First-principles data

| Formula | Space group | Case | Method | Remark | Result | expt. |
|---|---|---|---|---|---|---|
| ScCu5 | F-43m | - | SevenNet-0 (machine-learned potential) | - | bulk modulus 113 GPa | - |
| fluorite CdF2 | Fm-3m | -2.25% uniaxial strain along [111], other dimensions held | PBEsol+D3 | - | theoretical smallest direct gap 3.473 eV | unstrained CdF2 (Fm-3m): smallest direct gap 8.7 eV |
| PtAl | C2/m | - | optB86b-vdW | doubtful: it includes the strain energy of another functional's geometry | energy relative to the P213 structure 66.04 meV/atom | - |
| ZrTiSe2Te2 | P3m1 | - | rVV10 | - | elastic constant C33 39.52 GPa; elastic constant C44 11.47 GPa; Poisson's ratio (Hill average) 0.256 | - |
| Hg2Zn3S2Se3 | R3m | - | r2SCAN | without LO-TO splitting | highest zone-center phonon frequency 320 cm⁻¹ | - |
| Zn2Si | Fm-3m | - | HISS | - | volume 16.9 Å³ per atom | - |
| CaMg2Pt2 | I4/mmm | - | HSE06 | - | density of states within about 0.2 eV of the Fermi level 0.292 states/eV per atom; shear modulus (Hill average) 26.10 GPa; Young's modulus (Hill average) 70.37 GPa; elastic constant C11 96.39 GPa; elastic constant C12 55.74 GPa; elastic constant C13 66.91 GPa | - |
| Ir5Tl | Cmmm | with the lattice vectors of Pt5Tl | HSE06 | - | lowest optical phonon at the zone centre (negative if imaginary) -113.0 cm⁻¹ | - |
| MgCd2HgSe4 | Amm2 | - | HSE06 | - | theoretical smallest direct gap 1.302 eV | - |
| SrPb2Bi | P4/mmm | - | vdW-DF3-opt1 | - | formation energy -0.46 eV per atom | - |
| Ag2CuAl9 | P-3m1 | - | HSE06 | - | lowest optical phonon at the zone centre (negative if imaginary) 38.69 cm⁻¹ | - |
| MgPbAsP | I2_12_12_1 | - | WC | doubtful: it includes the strain energy of another functional's geometry | formation energy -0.11 eV per atom | - |
| ScSbO4 | P2_1/c | - | r2SCAN | - | hole mass (harmonic mean over directions) 1.833 m_e | - |
| WSTe | R3m | at 1.5 GPa | RS-DDH | - | theoretical band gap 0.89 eV | - |
| In2Ga3AlN6 | P3m1 | - | GFN1-xTB (tight binding) | - | shear modulus (Hill average) 40.68 GPa; Young's modulus (Hill average) 106.1 GPa; elastic constant C11 147.8 GPa; elastic constant C12 62.38 GPa; elastic constant C13 54.67 GPa; elastic constant C33 175.0 GPa | - |
| ScAg2Zn | Fm-3m | - | HSE06 | - | lowest optical phonon at the zone centre (negative if imaginary) 91.01 cm⁻¹ | - |
| RbKAu2SeS | Amm2 | under biaxial strain of -0.5% in the (001) plane | PBEsol | - | lowest optical phonon at the zone centre (negative if imaginary) 24.76 cm⁻¹; mean electronic relative permittivity 4.896; long-wavelength refractive index (mean over directions) 2.213 | - |
| Mg2Hg2Se3Te | P3m1 | - | r2SCAN | - | theoretical smallest direct gap 0.399 eV | - |
| NbCoSi | F-43m | [111] axis strained by +4.5%, remaining dimensions unchanged | r²SCAN50 | - | theoretical smallest direct gap 3.600 eV | - |
| Sc3TiIn4 | I4/mmm | - | PBEsol | - | bulk modulus 80 GPa | - |
| Cd3Hg2S4Te | Imm2 | under biaxial strain of -3% in the (100) plane | r2SCAN | without LO-TO splitting | highest zone-center phonon frequency 283 cm⁻¹ | - |
| TiPtAl2 | P4/mmm | on the lattice of TiNiAl2 | HSEsol | - | theoretical band gap 0.00 eV | - |
| BaSrZnB2O6 | Cm | - | mTASK | - | hole mass (harmonic mean over directions) 1.286 m_e | - |
| I2Br | C2 | - | HSE06+D3 | doubtful: it relaxed to a cell whose proportions differ from the given one's by over 8%; without LO-TO splitting | highest zone-center phonon frequency 179 cm⁻¹ | - |
| CrPt2Ni | P4/mmm | - | r²SCAN+rVV10 | - | density of states within about 0.4 eV of the Fermi level 0.924 states/eV per atom; spin polarisation near the Fermi level 27.16 %; largest spin moment on one atom 3.025 μB | - |
| hafnium germanate | I4_1/amd | - | PBEsol | - | theoretical smallest direct gap 4.195 eV | - |
| AlB2-type chromium diboride | - | strained +1.5% in shear between [1-100] and [11-20] | r2SCAN | - | net magnetic moment 0.67 μB per atom | - |
| zinc blende calcia | - | - | HSE06+BSE | - | refractive index at 589 nm with excitons 1.894 | CaO (lime, cubic, Fm-3m): refractive index 1.837 (at 589 nm) |
| CoSn2 | I4/mcm | +2.4% uniaxial strain along [100] | LDA | - | lowest optical phonon at the zone centre (negative if imaginary) 103.4 cm⁻¹ | - |
| Cu2PtNi | Pmmm | - | PBEsol+DMFT | - | largest lasting moment of a d shell in the paramagnet 0.397 μB; largest instantaneous moment of a d shell 1.009 μB; mass enhancement of the quasiparticles 1.744 | - |
| Cd5ZnSSe5 | R3 | +1% biaxial strain in (0001), no Poisson relaxation | HSE06 | - | theoretical band gap 1.72 eV | - |
| SnGe5C2 | Cmm2 | - | HSE12s | - | theoretical band gap 0.00 eV | - |